full-Heusler Cu2MnSn: calculated and measured properties

### Volume
| source | value | notes |
|---|---|---|
| lab | 14.72 Å³/atom | diffraction |
| r2SCAN+rVV10 | 14.69 Å³/atom | calculated |
| PBEsol | 14.34 Å³/atom | calculated |
| PBE | 15.18 Å³/atom | calculated |
| r2SCAN | 14.9 Å³/atom | calculated |

### Net moment
| source | value | notes |
|---|---|---|
| lab | 1.028 μB | saturation moment per atom, saturation magnetisation |
| r2SCAN | 1.035 μB/atom | calculated |
| PBE | 0.978 μB/atom | calculated |
| PBEsol | 0.95 μB/atom | calculated |
| r2SCAN+rVV10 | 1.03 μB/atom | calculated |